According to optB88-vdW, the Pd-Ag-Zn-Al compound PdAgZnAl [F-43m] has a density of states within about 0.2 eV of the Fermi level of 0.281 states/eV per atom and a mean Fermi velocity of 12.16 10⁵ m/s.

At the TASK level, Cs2LiAlH6 [Fm-3m] shows a mean electron mass of 0.48 m_e.

According to GGA-PBEsol, lithium iridium silver oxide (LiIr2AgO6) [R3] (+2% uniaxial deformation along [11-20]) has a lattice constant a of 5.291 Å, a lattice constant c of 12.94 Å, a density of 9.334 g/cm³, a mean distance to the nearest neighbour of 1.985 Å, a shortest distance from O to its first shell of neighbours of 1.962 Å and a longest distance from O to its first shell of neighbours of 2.112 Å.

According to GGA-PBEsol, the Ti-Fe-Co-Ga compound TiFeCoGa [F-43m] has a volume of 11.8 Å³/atom.

At the rVV10 level, C12H10Cl2HgN2O4 [P-1] shows a mean electron mass of 5.48 m_e.

At the B3LYP level, S4Se2TiZr2 [Cm] shows a calculated smallest direct gap of 1.628 eV.

At the r²SCAN level, copper cadmium tin telluride (Cu2CdSnTe4) [I-42m] (+1.2% (110) biaxial strain) shows a volume of 30.7 Å³/atom.

According to r²SCAN, Ga5N4Sb [R3m] has a density of 5.999 g/cm³, a mean distance to the nearest neighbour of 2.027 Å, a lattice constant a of 3.174 Å, a lattice constant c of 50.09 Å and a mean distance from the Sb site to its 4 nearest neighbours of 3.057 Å.

According to HSE, chromium silver mercury selenide (Cr4AgHgSe8) [F-43m] has a net moment of 0.80 μB/atom.

At the r²SCAN level, the Nb-Ru-Co-Al compound NbRu5CoAl5 [I-4m2] (at a pressure of 3 GPa) shows a volume of 13.2 Å³/atom.

According to r²SCAN, the Ca-Pt-Cu-Al compound Ca2PtCuAl4 [Amm2] has a calculated band gap of 0.00 eV.

According to SevenNet-0 (machine-learned potential), titanium nickel sulfide (Ti3NiS6) [R-3] has a volume of 16.9 Å³/atom. As measured, Ti3NiS6 (R-3) has a volume of 16.95 Å³/atom (diffraction).